- Mg₄CoSTe₄ (#82): rVV10+SOC maximum spin magnetic moment on a single atom 2.141 μ_B, maximum magnitude of the site-projected orbital moment 0.158 μ_B
- U₃O₈ (#65): PBEsol+U maximum spin magnetic moment on a single atom 1.064 μ_B
- 1T-VTe2 (P-3m1), spins alternating (0001) planes: HSE06+D3(BJ) maximum spin magnetic moment on a single atom 1.822 μ_B
- Ag₃ReF₇ (#8): r²SCAN maximum spin magnetic moment on a single atom 2.553 μ_B
- CdMnS₂ (#8), biaxial ε∥ = +1%, (100) plane: GGA-PBEsol maximum spin magnetic moment on a single atom 4.101 μ_B, ΔE vs. the undeformed cell 1.248 meV per atom, average in-plane normal stress (+ tensile, − compressive) 0.950 GPa
- Fe-langasite Sr₃Fe₃Si₂SbO₁₄, ↑↑↓ spin order: HSE maximum spin magnetic moment on a single atom 3.846 μ_B, energy relative to the FM-initialized state -12.70 meV per Fe atom; vs measured: Sr3Fe3Si2SbO14 (P321): ordered moment = 4.31 μB (for Fe, 1.8 K, neutron powder diffraction)
- Fe2Se3O12 (P21/c): HSE (remark: not the ground state) maximum spin magnetic moment on a single atom 4.222 μ_B
- Cr₂Ga₂SeS₅ (#8), moments aligned ferromagnetically: HSEsol maximum spin magnetic moment on a single atom 3.095 μ_B
- FeNiMn₂O₆ (#146): HSE (remark: not the ground state) maximum spin magnetic moment on a single atom 3.706 μ_B
- infinite-layer YNiO₂ (#123): PBEsol+U+SOC (remark: doubtful) maximum spin magnetic moment on a single atom 0.146 μ_B
- Y6IrO12 (R-3), +4.5% uniaxial strain along [0001], other dimensions held: GGA-PBEsol maximum spin magnetic moment on a single atom 1.557 μ_B, ΔE vs. the undeformed cell 17.77 meV per atom, applied uniaxial stress (σ > 0 for tension) 9.077 GPa
- NaBaVF6 (P312): LDA maximum spin magnetic moment on a single atom 1.712 μ_B, G_Hill 15.71 GPa, VRH-averaged elastic modulus E 43.53 GPa, c11 81.08 GPa, c12 62.23 GPa, c13 53.81 GPa
- CuFeCl3I (P1): r2SCANh (remark: not the ground state) maximum spin magnetic moment on a single atom 3.867 μ_B
- Mg₂CoPN₄ (#121): optB86b-vdW maximum spin magnetic moment on a single atom 2.308 μ_B
- HfZrMoTiO₈ (#16), uniaxial strain ∥ [010]: +1.6%, transverse dimensions constant: mTASK maximum spin magnetic moment on a single atom 1.775 μ_B
- gamma-MnS (P63mc): r²SCAN (remark: not the ground state) maximum spin magnetic moment on a single atom 4.378 μ_B; vs measured: ordered moment = 5 μB (wurtzite, for Mn)
- MgV₂O₄ (#63): HSE maximum spin magnetic moment on a single atom 1.844 μ_B; vs measured: MgV2O4 (tetragonally distorted spinel, I-4m2): ordered moment = 0.47 μB (for V, neutron diffraction)
- SrBiFeNbO₆ (#146): B1WC maximum spin magnetic moment on a single atom 3.645 μ_B
- Ca₃NiMnO₆ (#167), biaxial ε∥ = -3.6%, (112̄0) plane: TASK (remark: not the ground state) maximum spin magnetic moment on a single atom 2.925 μ_B; vs measured: unstrained Ca3NiMnO6 (R-3c): ordered moment = 2.2 μB (for Mn, neutron powder diffraction)
- Cs₂RuF₆ (#225): GGA-PBEsol maximum spin magnetic moment on a single atom 1.115 μ_B
- Ca₂CrO₃Br (#129): LDA (remark: not the ground state) maximum spin magnetic moment on a single atom 2.846 μ_B
- Bi₂RuFeO₆ (#123): HSE maximum spin magnetic moment on a single atom 4.158 μ_B
- ReF₆ (#148): PBEsol+SOC maximum spin magnetic moment on a single atom 0.687 μ_B, maximum magnitude of the site-projected orbital moment 0.427 μ_B
- Sr2FeCuO4 (C2/m), at 4.5 GPa: r²SCAN maximum spin magnetic moment on a single atom 2.595 μ_B
- KRhAu₃C₆N₆ (#149): HSEsol maximum spin magnetic moment on a single atom 0.664 μ_B
- BaSrFe₄O₈ (#162): HSE (remark: not the ground state) maximum spin magnetic moment on a single atom 4.147 μ_B
- Li₂MnSiSe₄ (#121), +2.25% biaxial strain parallel to (001), zero out-of-plane strain: r2SCANh maximum spin magnetic moment on a single atom 4.514 μ_B
- tetragonal copper nitroprusside (FeCuC₅N₆O), +1.6% biaxial strain parallel to (110), zero out-of-plane strain: WC maximum spin magnetic moment on a single atom 0.621 μ_B
- monoclinic NiWO₄, uniaxial [010] strain of +4.5%: PBEsol+SOC maximum spin magnetic moment on a single atom 1.547 μ_B, maximum magnitude of the site-projected orbital moment 0.162 μ_B; vs measured: NiWO4 (P2/c): ordered moment = 2.25 μB (for Ni, by neutron diffraction, on a single crystal)
- Co₂PdSiO₄ (#42), +3% biaxial strain parallel to (001), zero out-of-plane strain: GGA-PBEsol maximum spin magnetic moment on a single atom 2.297 μ_B, ΔE vs. the undeformed cell 18.70 meV per atom, average in-plane normal stress (+ tensile, − compressive) 8.401 GPa
- O'3-NaNiO₂, biaxial ε∥ = -0.75%, (001) plane: LDA+U maximum spin magnetic moment on a single atom 1.024 μ_B; vs measured: unstrained NaNiO2 (monoclinic Jahn-Teller distorted layered structure, C2/m): ordered moment = 1 μB (powder, for Ni, neutron diffraction)
- Y₁₆Ni₄Zn₃Al (#160): GGA-PBE maximum spin magnetic moment on a single atom 0.000 μ_B